{"compound": "NbO6Pb2Ti", "space_group": "P4/mmm", "system": "(001) biaxial strain, ε = +1%", "method": "SCAN+rVV10", "atomic volume [Å³ per atom]": 13}
{"compound": "CsRbTeF6", "space_group": "P3", "system": "+1% biaxial strain in the (0001) plane, other dimensions held", "method": "r2SCAN+SOC", "E_strained − E_unstrained [meV atom⁻¹]": 0.697, "mean in-plane stress (negative in compression) [GPa]": 0.581}
{"compound": "CaNi2Zr2", "space_group": "I4/mmm", "system": "at the lattice parameters of CaZr2Ir2", "method": "PET-OMat-S (machine-learned potential)", "remark": "without LO-TO splitting", "maximum zone-center phonon frequency (no LO-TO splitting) [1/cm]": 195}
{"compound": "CdF6Sn", "space_group": "P312", "method": "DFT-PBEsol", "atomic volume [Å³ per atom]": 15, "experiment": "CdF6Sn (R-3): volume = 15.06 Å³/atom (diffraction)"}
{"compound": "Al2AsIn2Sb3", "space_group": "P-4m2", "method": "PET-OMAD-S (machine-learned potential)", "arithmetic mean of the Voigt and Reuss shear moduli [GPa]": 25.35, "Hill Young's modulus EH [GPa]": 64.99, "c11 [GPa]": 89.64, "c12 [GPa]": 21.32, "c13 [GPa]": 38.17, "c33 [GPa]": 72.24}
{"compound": "GaN3Sc2", "space_group": "Immm", "method": "DFT-PBEsol", "calculated bandgap [eV]": 0.8}
{"compound": "Ni2Si2Zr", "space_group": "I4/mmm", "system": "uniaxial strain ∥ [001]: +0.75%", "method": "DFT-r2SCAN", "c-axis resistivity–mean free path product [10⁻¹⁶ Ω m²]": 7.063}
{"compound": "AuNO2F6", "space_group": "P2/m", "method": "HSE06+D3(BJ)", "calculated lowest direct bandgap [eV]": 4.412, "arithmetic mean of the Voigt and Reuss shear moduli [GPa]": 7.08, "Hill Young's modulus EH [GPa]": 18.33, "Poisson's ratio (Voigt–Reuss–Hill average)": 0.294}
{"compound": "CSn7", "space_group": "Pmm2", "system": "uniaxial ε_[001] = +1.5%, ε⊥ = 0", "method": "DFT-r2SCAN", "remark": "without LO-TO splitting", "maximum zone-center phonon frequency (no LO-TO splitting) [1/cm]": 488}
{"compound": "Mo2Si", "space_group": "I4/mcm", "method": "DFT-HSE06", "D(E) averaged from about 0.4 eV below to about 0.4 eV above EF [states/eV per atom]": 0.570}
{"compound": "Zn3Se2Te", "space_group": "Imm2", "method": "Stillinger-Weber (force field)", "remark": "without LO-TO splitting", "maximum zone-center phonon frequency (no LO-TO splitting) [1/cm]": 324}
{"compound": "AgGaNi2", "space_group": "P4/mmm", "method": "DFT-PBEsol", "E_form [eV per atom]": -0.1}
{"compound": "Al3Cu2PdSc2Zr", "space_group": "Amm2", "method": "DFT (LDA)", "remark": "doubtful: it includes the strain energy of another functional's geometry", "E_form [eV per atom]": -0.6}
{"compound": "NiPdW", "space_group": "Cmcm", "method": "PET-OMat-S (machine-learned potential)", "atomic volume [Å³ per atom]": 14}
{"compound": "C2MnN2SSe", "space_group": "Cm", "method": "rVV10", "remark": "not the ground state; doubtful", "conduction-band effective mass [m_0]": 1.43}
{"compound": "Nb3Pd2", "space_group": "I4/mmm", "system": "(001) biaxial strain, ε = +1.5%", "method": "DFT-HSE06", "calculated bandgap [eV]": 0.0}
{"compound": "Ag2F5Sc", "space_group": "Immm", "system": "pressure: 1.5 GPa", "method": "DFT-r2SCAN", "unit cell dimension a [Å]": 4.014, "b [Å]": 5.599, "length of lattice vector c [Å]": 10.00, "theoretical density [g/cm3]": 5.254, "mean nearest-neighbour distance [Å]": 2.110, "shortest F–neighbor distance in the first coordination shell [Å]": 2.000}
{"compound": "LiPbSb", "space_group": "F-43m", "method": "vdW-DF3-opt2", "lowest zone-centre optic mode frequency (negative when imaginary) [1/cm]": 100.6}
{"compound": "FrYS2", "space_group": "P63/mmc", "method": "LAK", "conduction-band effective mass [m_0]": 0.49}
{"compound": "HfIn2", "space_group": "P4/mmm", "method": "HSEsol", "Debye temperature from elastic constants [K]": 198.5}
{"compound": "AsCdPSi", "space_group": "I212121", "method": "DFT-r2SCAN", "atomic volume [Å³ per atom]": 23}
{"compound": "La4N2Te3", "space_group": "C2/c", "method": "PET-OMAD-S (machine-learned potential)", "arithmetic mean of the Voigt and Reuss shear moduli [GPa]": 19.71, "Hill Young's modulus EH [GPa]": 51.54, "Poisson's ratio (Voigt–Reuss–Hill average)": 0.307, "longitudinal acoustic velocity (polycrystalline average) [km s⁻¹]": 3.349, "vt (polycrystal) [km s⁻¹]": 1.766, "Debye temperature from elastic constants [K]": 193.1}
{"compound": "Mg3Y2Zr", "space_group": "P4/mmm", "method": "DFT-r2SCAN", "c-axis resistivity–mean free path product [10⁻¹⁶ Ω m²]": 42.44}
{"compound": "B3N2As", "space_group": "I-4m2", "method": "PBEsol on HSE06 bands + spin-orbit coupling", "hole mobility in the ab plane at 300 K [cm²/(V s)]": 125.5, "c-axis μp at 300 K [cm²/(V s)]": 5.579, "hole mobility parallel to the applied stress at 300 K [cm²/(V s)]": 5.579, "average μh normal to the stress axis at 300 K [cm²/(V s)]": 125.5}
{"compound": "Mg2PtSr", "space_group": "R3m", "method": "DFT-PBEsol", "compression modulus [GPa]": 41}
{"compound": "Ag2Ca3Mg", "space_group": "P4/mmm", "method": "DFT-PBEsol", "atomic volume [Å³ per atom]": 26}
{"compound": "AgAl3NiPt", "space_group": "P4mm", "method": "PBEsol+DMFT", "largest long-lived d-shell local moment in the paramagnetic state [μB]": 0.029, "largest instantaneous d-shell magnetic moment [μB]": 0.910, "mass enhancement m*/m": 1.042}
{"compound": "AuBr2Cl2K2", "space_group": "Cmmm", "method": "DFT-PBEsol", "compression modulus [GPa]": 13}
{"compound": "Nb2O7Sc2", "space_group": "C2/m", "method": "DFT-r2SCAN", "atomic volume [Å³ per atom]": 14}
{"compound": "Br6FeIn", "space_group": "P-1", "method": "r2SCAN+rVV10", "net magnetization [μB per atom]": 0.0}
{"compound": "BaCo2Ge2", "space_group": "I4/mmm", "method": "PBEsol+DMFT", "calculated bandgap [eV]": 0.0}
{"compound": "dicopper tin trisulfide", "space_group": "Imm2", "system": "pressure: 6 GPa", "method": "DFT-HSE06", "remark": "without LO-TO splitting", "maximum zone-center phonon frequency (no LO-TO splitting) [1/cm]": 401}